Calculated properties

## Pb2ZrTiO6 (P4mm)
DFT-PBEsol results
volumetric mass density: 7.991 g/cm3
⟨dNN⟩: 2.035 Å
lattice constant a: 5.629 Å
lattice constant c: 4.259 Å
shortest interatomic distance involving Pb: 2.512 Å

## HfGeN2 (C2/m)
PET-MAD-S 1.6 (machine-learned potential) results
lowest optical-branch frequency at the BZ center (negative for an imaginary mode): -167.6 cm⁻¹

## Y3Si6N11 (P4bm, No. 100), -1.5% biaxial strain in the (001) plane
GFN1-xTB (tight binding) results
theoretical lowest direct bandgap: 0.533 eV

## GaAl2Sb3 (I-4m2, No. 119)
DFT-PBEsol results
c13: 39.50 GPa
c33: 80.55 GPa
c44: 37.41 GPa
isotropic Poisson ratio (VRH): 0.265
empirical Vickers hardness estimate: 4.469 GPa
polycrystalline P-wave velocity: 4.464 km s⁻¹

## KLaHfTiO6 (F-43m, No. 216), at 3 GPa
DFT-PBEsol results
volume per atom: 12 Å³ per atom

## rock-salt GeSe
PET-MAD-S 1.6 (machine-learned potential) results
G_Hill: 37.18 GPa
VRH Young's modulus: 91.88 GPa
c11: 154.6 GPa
c12: 9.58 GPa
c44: 22.94 GPa
isotropic Poisson ratio (VRH): 0.236

## Mg10TlIn (C2, No. 5), -1.2% biaxial strain in the (001) plane
revTPSS results
electronic DOS in a window of about ±0.4 eV centered on the Fermi energy: 0.390 states/eV per atom

## TaNb7N8 (Pmm2, No. 25), +4.5% uniaxial strain along [010]
DFT (r2SCAN) results
distance from Ta to its farthest first-shell neighbor: 2.231 Å
average strain perpendicular to the loading direction: -0.765 %

## Cu2S (Pn-3m)
HSE06+D4 results
theoretical lowest direct bandgap: 2.569 eV
expt.: Cu2S (monoclinic low chalcocite, P21/c): smallest direct gap 1.47 eV (nanostructure, film, UV-visible reflectance)

## rock-salt SnSb (Fm-3m, No. 225)
optB86b-vdW results
electronic DOS in a window of about ±0.2 eV centered on the Fermi energy: 0.480 states/eV per atom
Fermi-surface average of vF: 12.87 10⁵ m/s
G_Hill: 26.36 GPa
VRH Young's modulus: 68.14 GPa
c11: 127.9 GPa
c12: 18.14 GPa

## CdAuP3 (C2/m, No. 12), -3% biaxial strain in the (010) plane
DFT-PBEsol results
total density of states (TDOS) at EF: 0.231 states/eV per atom
E_strained − E_unstrained: 12.85 meV/atom
avg. in-plane stress (+ = tension): -3.488 GPa

## CsSe2O6 (Fd-3m, No. 227)
PBE+D3 results
remark: doubtful: it includes the strain energy of another functional's geometry
heat of formation: -0.6 eV atom⁻¹